Calculated properties

We ran r2SCAN on trigonal Au1 Tc5 Zr6 [P$\bar{3}$m1, no. 164] and found that its volume is 17.9 Å³ per atom.
We ran r2SCAN+rVV10 on orthorhombic Ga1 Li1 Mg2 Se4 [Pmn2$_{1}$, no. 31] and found that its volume is 24.6 Å³ per atom.
We ran HSE06 on triclinic O5 S1 Te1 [P$\bar{1}$, no. 2] and found that its volume is 14.2 Å³ per atom.
We ran r2SCAN on monoclinic As1 P2 Sr1 [C2/m, no. 12] and found that its volume is 23.4 Å³ per atom.
We ran r2SCAN on tetragonal Ag1 Rh1 Zr4 [P4/mmm, no. 123] and found that its volume is 20.4 Å³ per atom.
When V2Si2O7 [P-1] is calculated with r2SCAN+rVV10, the volume is 10.7 Å³ per atom.
When tetragonal ordered Cd$_{0.75}$Zn$_{0.25}$S [I$\bar{4}$2m, no. 121] is calculated with r2SCAN, the volume is 23.8 Å³ per atom.
We ran r2SCAN on orthorhombic Hf1 O4 Sn1 [Cmmm, no. 65] and found that its volume is 12.3 Å³ per atom.
When YScSe3 [Cmcm] is calculated with r2SCAN+rVV10, the volume is 23.4 Å³ per atom.
When orthorhombic Bi1 Mg2 O6 V1 [Pnma, no. 62] is calculated with r2SCAN, the volume is 13.2 Å³ per atom.
We ran r2SCAN on Sr3Ni2O6 [I4/mmm] and found that its volume is 13.1 Å³ per atom.
We ran HSE06 on monoclinic Hf1 O6 V2 [C2/m, no. 12] and found that its volume is 13.6 Å³ per atom.
When orthorhombic Fe5 Ni1 [Cmmm, no. 65] is calculated with r2SCAN, the volume is 11.6 Å³ per atom.
We ran r2SCAN+rVV10 on orthorhombic Ag2 As1 Rb1 S4 [I222, no. 23] and found that its volume is 24.0 Å³ per atom.
When tetragonal Rh4 Si3 Sr1 [P4/mmm, no. 123] is calculated with r2SCAN, the volume is 16.6 Å³ per atom.
When L10 TiGa [P4/mmm] is calculated with r2SCAN, the volume is 15.4 Å³ per atom.
When tetragonal ordered InSb$_{0.5}$As$_{0.5}$ [P$\bar{4}$m2, no. 115] is calculated with HSEsol, the volume is 30.7 Å³ per atom.
We ran r2SCAN+U on triclinic Cr6 O11 [P$\bar{1}$, no. 2] and found that its volume is 9.6 Å³ per atom.
We ran r2SCAN+rVV10 on tetragonal ordered In$_{0.75}$Ga$_{0.25}$Te [I$\bar{4}$2m, no. 121] and found that its volume is 31.0 Å³ per atom.
We ran r2SCAN on hexagonal B1 Ba1 F2 Ga1 O3 [P6$_{3}$/m, no. 176] and found that its volume is 12.4 Å³ per atom. When it is measured, the volume is 12.54 Å³/atom (diffraction).
We ran r2SCAN on cubic C1 Mn3 Mo3 [Fd$\bar{3}$m, no. 227] and found that its volume is 13.0 Å³ per atom.
When Hf3Ni3Sb4 [I-43d] is calculated with PBEsol, the volume is 18.1 Å³ per atom.
We ran r2SCAN on tetragonal Se4 Ti5 [I4/m, no. 87] and found that its volume is 18.5 Å³ per atom.
We ran r2SCAN+rVV10 on monoclinic Ge3 Pb1 Se4 [Pm, no. 6] and found that its volume is 24.8 Å³ per atom.
We ran r2SCAN+U+rVV10 on rhombohedral Cl4 Mg1 Mn1 [R$\bar{3}$m, no. 166] and found that its volume is 22.5 Å³ per atom.
When rhombohedral Al4 Rh3 [R$\bar{3}$m, no. 166] is calculated with r2SCAN+D4, the volume is 14.5 Å³ per atom.
When Ag2GeTe2S [Cmc21] is calculated with r2SCAN+rVV10, the volume is 27.4 Å³ per atom.
We ran r2SCAN+rVV10 on spinel CdIn$_{2}$S$_{4}$ and found that its volume is 22.9 Å³ per atom. In the lab, it shows a volume of 22.48 Å³/atom (diffraction).
When hexagonal Cu2 Rh3 Sb1 [P$\bar{6}$2m, no. 189] is calculated with r2SCAN, the volume is 14.1 Å³ per atom.
When monoclinic Cu1 O12 V5 [C2/m, no. 12] is calculated with r2SCAN+U, the volume is 10.8 Å³ per atom.
When Zr3GaN [Cmcm] is calculated with r2SCAN, the volume is 17.2 Å³ per atom.
We ran r2SCANh on rhombohedral Ir1 O12 Y6 [R$\bar{3}$, no. 148] and found that its volume is 13.4 Å³ per atom.